First-principles data

Within PBE+U, BaErMn4O7 [P1, No. 1] is found to have an E_f of -2.52 eV per atom.
LiC [Immm, No. 71] (-1.2% biaxial strain in the (001) plane) was studied in DFT (PBEsol), where its volume per atom equals 11.2 Å³ per atom. Experiment gives unstrained LiC (Immm) a volume of 11.99 Å³/atom (diffraction).
Within DFT (PBE), ordered NbAs0.5P0.5 [Imm2, No. 44] (-2.25% biaxial strain in the (001) plane) is found to have a density of states within about 0.2 eV of the Fermi energy of 0.201 states/eV per atom, a strain energy per atom of 18.09 meV atom⁻¹ and an average in-plane stress (tensile positive) of -7.579 GPa.
CuZr [Cm] (-2% biaxial strain in the (010) plane) was studied in PET-OMAD-S (machine-learned potential), where its strain energy per atom equals 5.459 meV atom⁻¹ and its average in-plane stress (tensile positive) equals -2.650 GPa.
Within EAM (force field), TiMoCoAl [F-43m, No. 216] is found to have a longitudinal sound velocity vl (polycrystalline) of 5.035 km/s, a transverse sound velocity vt of the polycrystalline aggregate of 2.127 km/s and an elastic Debye temperature θD of 285.6 K.
Within EAM (force field), hexagonal close-packed Ta (remark: doubtful: it relaxed to a cell whose proportions differ from the given one's by over 8%; without LO-TO splitting) is found to have a highest-frequency Γ mode without LO–TO splitting of 127 cm-1.
Within HSE06 hybrid DFT, CsPbBr2Cl [P4/mmm, No. 123] is found to have a computed minimum vertical band gap of 1.917 eV. In experiments on CsPbBr2Cl (alloy, Pnma), the band gap is 2.59 eV.
Lu8Te [P-62m, No. 189] (-3% uniaxial strain along [11-20], other dimensions held) was studied in DFT (PBE), where its density of states within about 0.2 eV of the Fermi energy equals 1.012 states/eV per atom, its strain energy per atom equals 8.089 meV atom⁻¹ and its longitudinal stress in uniaxial tension (+) or compression (−) equals -3.084 GPa.
Within DFT (PBE), MgZnSn2O6 [R3] is found to have an electron effective mass m* of 0.25 m_e.
A two-dimensional crystal of MnSiS3 (on the lattice of ZnSiS3) was studied in DFT (PBE), where its density of states within about 0.2 eV of the Fermi energy equals 0.414 states/eV per atom, its degree of spin polarisation around EF equals -64.46 % and its largest single-site spin moment (m_max) equals 2.771 Bohr magnetons.
GeNbCSn [R3m] was studied in DFT-LDA, where its volume per atom equals 18.6 Å³ per atom.
Within PET-OMat-S (machine-learned potential), AgNiCu2Al4 [Pmmm] (+3% biaxial strain in the (001) plane) is found to have a volume per atom of 13.8 Å³ per atom.
Ag2CoSb [Fm-3m, No. 225] (on the lattice of Ag2CoAl) was studied in r2SCAN+rVV10 (remark: doubtful), where its largest single-site spin moment (m_max) equals 1.616 Bohr magnetons.
GeSiO4 [P-6m2] (at 2 GPa) was studied in r2SCAN meta-GGA, where its ΔV/V0 equals -1.377 %.
Within DFT-LDA, Sn3SSeTe [I4mm, No. 107] (-1% biaxial strain in the (100) plane) is found to have a computed energy gap of 0.00 eV.
A sheet of GeSb2S4 was studied in DFT (PBE), where its lowest optical phonon frequency at Γ (imaginary shown as negative) equals 31.90 cm-1.
Within DFT (PBEsol), TaNb3S8 [P2/m] (-0.75% biaxial strain in the (001) plane) is found to have a lattice parameter a of 6.165 Å, a unit-cell edge length b of 3.268 Å, a unit-cell edge length c of 11.17 Å, a D_calc of 5.283 g/cc, an average nearest-neighbor distance of 2.416 Å and a shortest Nb–X distance (X in the first shell) of 2.416 Å.
TaNiAl2 [I4/mmm] was studied in PET-OMat-S (machine-learned potential), where its Hill-averaged shear modulus GH equals 27.47 GPa, its Hill-averaged Young's modulus equals 77.31 GPa, its stiffness matrix element C11 equals 165.2 GPa, its stiffness matrix element C12 equals 122.0 GPa, its stiffness matrix element C13 equals 131.4 GPa and its stiffness matrix element C33 equals 152.1 GPa.
Within DFT (PBE), RbCaCo4P4 [P4/mmm, No. 123] is found to have an E_f of -0.71 eV per atom.
ordered InGa0.5Al0.5O3 [R3, No. 146] (+1.5% biaxial strain in the (11-20) plane) was studied in DFT (PBEsol), where its unit-cell edge length c equals 13.79 Å, its D_calc equals 6.466 g/cc, its average nearest-neighbor distance equals 1.961 Å, its shortest Al–X distance (X in the first shell) equals 1.888 Å, its distance from Al to its farthest first-shell neighbor equals 2.029 Å and its strain perpendicular to the (11-20) plane equals -1.104 %.
h-BN [P6_3/mmc, No. 194] (+1.5% uniaxial strain along [1-100]) was studied in GFN1-xTB (tight binding), where its strain energy per atom equals 4.899 meV atom⁻¹ and its longitudinal stress in uniaxial tension (+) or compression (−) equals 11.34 GPa.
Within DFT (PBEsol), omega-WB2 is found to have a density of states within about 0.4 eV of the Fermi energy of 0.268 states/eV per atom, a Hill-averaged shear modulus GH of 232.1 GPa, a Hill-averaged Young's modulus of 566.5 GPa, a stiffness matrix element C11 of 609.4 GPa, a stiffness matrix element C12 of 160.9 GPa and a stiffness matrix element C13 of 200.1 GPa.
ordered PbHf0.5Ti0.5O3 [Imm2, No. 44] was studied in DFT (PBEsol), where its harmonic average of the effective mass of holes over crystal directions equals 0.492 m_e.
MgSn2TeO6 [Fm-3m, No. 225] was studied in SevenNet-l3i5 (machine-learned potential), where its E_f equals -1.35 eV per atom.
Within DFT (PBEsol), InGaN2 [P-4m2] (+4.5% uniaxial strain along [001]) is found to have a lattice parameter a of 3.283 Å, a unit-cell edge length c of 4.999 Å, a D_calc of 6.552 g/cc, an average nearest-neighbor distance of 2.022 Å, a shortest Ga–X distance (X in the first shell) of 1.979 Å and a distance from Ga to its farthest first-shell neighbor of 1.979 Å.
CdPbSi2O7 [C2, No. 5] was studied in MACE-MPA-0 (machine-learned potential), where its E_f equals -2.10 eV per atom.
Within DFT (PBE), MoVC2 [P-3m1, No. 164] is found to have a density of states within about 0.2 eV of the Fermi energy of 0.758 states/eV per atom and a mean magnitude of the group velocity on the Fermi surface of 2.974 10⁵ m/s.
MnBi2Te4 [R-3m, No. 166] was studied in LAK, where its largest single-site spin moment (m_max) equals 4.363 Bohr magnetons. When MnBi2Te4 (R-3m) is measured, the ordered moment is 4.04 μB (for Mn, 10 K, neutron powder diffraction).
Within MACE-MPA-0 (machine-learned potential), Na2MgGeO4 [Pmm2] is found to have an E_f of -1.93 eV per atom.
CdSnP2 [R3m, No. 160] (-1.5% uniaxial strain along [0001]) was studied in DFT (PBEsol), where its volume per atom equals 25.1 Å³ per atom.
Mo3Sb2 [R-3m, No. 166] (at 3 GPa) was studied in DFT (PBE), where its computed energy gap equals 0.00 eV.
Within WC, Li2CuGe [F-43m, No. 216] (on the lattice of Li2AuGe) is found to have a density of states within about 0.2 eV of the Fermi energy of 0.303 states/eV per atom and a mean magnitude of the group velocity on the Fermi surface of 8.426 10⁵ m/s.